DFT results

NbMnRh6 (P4/mmm)
functional: r2SCAN meta-GGA
electronic DOS at the Fermi energy: 0.77 per eV per atom

YAu₂Sb (yttrium gold antimonide) (No. 160)
functional: r2SCAN meta-GGA
electronic DOS at the Fermi energy: 0.20 per eV per atom

ScNiPdPt intermetallic (No. 47)
functional: r2SCAN meta-GGA
compression modulus: 177 GPa

Ba₄Bi₃MnO₁₂ (barium bismuth manganese oxide) (No. 229)
functional: r2SCAN meta-GGA
largest local spin moment inside an integration sphere: 3.01 Bohr magnetons

Mg₃Ag₂Al intermetallic (No. 123)
functional: r2SCAN meta-GGA
unscreened Drude plasma frequency ħω_p: 7.11 eV
lowest of the three principal unscreened plasma energies: 6.96 eV
first (lowest) plasmon energy: 10.17 eV
localised surface plasmon Q factor (−ε1/ε2) for 633 nm light: 1.6
solar absorptance αs (opaque): 18 %
T_lum (film thickness 10 nm): 19 %

AgPdLa₂As₂O₂ (No. 115)
functional: r2SCAN meta-GGA
first-neighbor distance r(La–O): 2.41 Å
first-neighbor distance r(Ag–As): 2.56 Å
first-neighbor distance r(Pd–As): 2.56 Å

C₅H₉ClN₆O₂ (No. 4)
functional: r2SCAN+rVV10
average volume per atom: 10.0 Å^3/atom
expt.: volume 10.44 Å³/atom (173 K, diffraction)

BaGe₂O₂N₂ (No. 60)
functional: r2SCAN meta-GGA
number of 2p electrons per oxygen atom in filled states: 5.2
normalized first moment of the occupied O 2p projected density of states about the VBM: -1.61 eV
number of 2p electrons per nitrogen atom in filled states: 4.4
normalized first moment of the occupied N 2p projected density of states about the VBM: -2.72 eV

CuPtPS2 (Cmc21)
functional: r2SCAN meta-GGA
VB1–VB2 splitting: 0.49 eV

Sr₂AuSn₃ intermetallic (No. 8)
functional: r2SCAN meta-GGA
unscreened Drude plasma frequency ħω_p: 2.89 eV
lowest of the three principal unscreened plasma energies: 2.26 eV
first (lowest) plasmon energy: 12.06 eV
solar absorptance αs (opaque): 43 %
T_lum (film thickness 10 nm): 21 %
bandwidth of hyperbolic dispersion: 0.00 eV

K2CaHgF6 (P21/c)
functional: r2SCAN meta-GGA
average volume per atom: 16.9 Å^3/atom

Mg₃RhAl₃Ge₂ (magnesium rhodium aluminum germanide) (No. 189)
functional: r2SCAN meta-GGA
formation energy: -0.41 eV per atom